DFT results

According to EAM (force field), the Zr-Mo-Ni compound Zr2Mo3Ni [R-3m, #166] (remark: doubtful: it relaxed to a cell whose proportions differ from the given one's by over 8%) has a bulk elastic modulus of 190 GPa.
At the RPA@r²SCAN level, the Mg-Zr-Pd-Zn compound MgZrPdZn [F-43m, #216] (remark: doubtful: it includes the strain energy of another functional's geometry) shows a formation enthalpy of -0.5 eV per atom.
According to r²SCAN, the Sr-Co-Al compound Sr2CoAl [R3m, #160] (constrained to the Sr2PdAl lattice) has a Debye temperature derived from elastic moduli of 157.3 K.
At the N12 level, cadmium selenide (CdSe) [R3m, #160] shows a cell volume per atom of 28 Å^3/atom. In experiments on CdSe (P63mc), the volume is 28.05 Å³/atom (diffraction).
At the r²SCAN+rVV10 level, scandium ruthenium selenide (Sc6RuSe2) [P-62m, #189] (at 12 GPa) shows a mean density of states in a window of roughly ±0.2 eV centred on E_F of 0.821 states/eV per atom.
According to HSE06+D3, C11H8BrN3O [P-1, #2] (at 3 GPa) has a cell volume per atom of 9 Å^3/atom. As measured, C11H8BrN3O (P-1) at ambient pressure has a volume of 10.68 Å³/atom (120 K, diffraction).
At the vdW-DF-C09 level, TiP2O6F2 [P-3, #147] (remark: doubtful) shows a CBM effective mass of 2.18 m_0.
At the r²SCAN level, La3AsOS2 [C2/m, #12] shows a mean distance d_avg of the 4 nearest atoms from the As site of 2.959 Å.